DFT results

Within PBEsol, SrCa6Cd (space group P4/mmm) (+0.8% biaxial strain in the (001) plane) is found to have a strain normal to the (001) plane of -1.206 %.
In5AlN6 (space group P31m) was studied in PBEsol (remark: doubtful: it includes the strain energy of another functional's geometry), where its energy of formation equals -0.37 eV/atom.
Ga3PSb2 (space group I-4m2) was studied in RPBE, where its volume equals 28.1 Å³/atom.
Within MACE-MPA-0 (machine-learned potential), HfZr2S6 (space group P-3m1) (remark: without LO-TO splitting) is found to have a top optical phonon of 328 cm-1.
BaSrZrTiO6 (space group F-43m) (+1% biaxial strain in the (001) plane) was studied in MACE-MPA-0 (machine-learned potential), where its volume equals 14.0 Å³/atom.
CaCdZnO3 (space group P3m1) was studied in SevenNet-l3i5 (machine-learned potential), where its lowest optical phonon at the zone centre (negative if imaginary) equals 33.93 cm⁻¹.
antiperovskite Cr3PtN (no spin) was studied in PBE, where its volume equals 11.3 Å³/atom.
PbSnSSe (space group R3m) was studied in PET-OMAD-S (machine-learned potential), where its energy of formation equals -0.49 eV/atom.
Measurements on SiC (F-43m) find a volume of 10.35 Å³/atom (diffraction). Within WC, 3C-silicon carbide is found to have a volume of 10.5 Å³/atom.
Nb2Cu (space group P4/mmm) was studied in PW91, where its density of states within about 0.2 eV of the Fermi level equals 0.744 states/eV per atom and its mean Fermi velocity equals 4.255 10⁵ m/s.
A 2D sheet of GaS (gallium(II) sulfide) was studied in HSE06@PBE, where its ionization energy equals 6.77 eV.
A 2D sheet of MoTeSe was studied in PBE (remark: doubtful), where its density of states within about 0.2 eV of the Fermi level equals 0.343 states/eV per atom.